| formula | symmetry | system | theory | result | observed |
|---|---|---|---|---|---|
| Ni2SiO4 | Fd-3m | +3% biaxial strain in the (111) plane | HSE06 | total magnetic moment per atom 0.57 μB per atom | - |
| trigonal ZrSn2S5Se | No. 156 | - | r2SCAN+D3(BJ) | a-axis lattice constant 3.690 Å; unit-cell parameter c 17.88 Å; ρ_calc 4.473 g/cm^3; avg. NN distance rNN 2.585 Å | - |
| ZnCN2 | I-42d | -1.5% uniaxial strain along [110] | vdW-DF2 | atomic volume 14.0 Å^3/atom | unstrained ZnCN2 (I-42d): volume = 13.16 Å³/atom (293 K, diffraction) |
| cubic NbSi | No. 221 | - | PBEsol | atomic volume 15.3 Å^3/atom | - |
| monoclinic Ni5PdB6 | No. 8 | - | PBEsol | atomic volume 9.0 Å^3/atom | - |
| Mg2YSbO6 | R-3 | on the lattice of Mg2BiSbO6 | r2SCAN | avg. NN distance rNN 2.056 Å; mean distance between the yttrium site and the 6 closest atoms 2.341 Å | - |
| CaGaPO | P3m1 | - | r2SCAN | ρ_calc 3.644 g/cm^3; avg. NN distance rNN 2.110 Å; a-axis lattice constant 3.776 Å; unit-cell parameter c 5.785 Å; mean distance between the calcium site and the 3 closest atoms 2.323 Å | - |
| In5NAs4 | Imm2 | - | TM | density of states N(E) averaged over approximately EF ± 0.2 eV 0.029 states/eV per atom | - |